In the lab, bulk SnS2 (P-3m1) shows a smallest direct gap of 2.88 eV (optical measurement).
Q: What does PBEsol+D3(BJ) give for a sheet of 4H-SnS2 (P63mc) (3 layers)?
A: The calculated direct gap E_g,dir is 1.466 eV.

Q: What does PBE+D3 give for an ordered Cd0.5Hg0.5S0.5Se0.5(11-20) slab (R3m, No. 160) (4.3 Å thick layer)?
A: The calculated direct gap E_g,dir is 1.635 eV.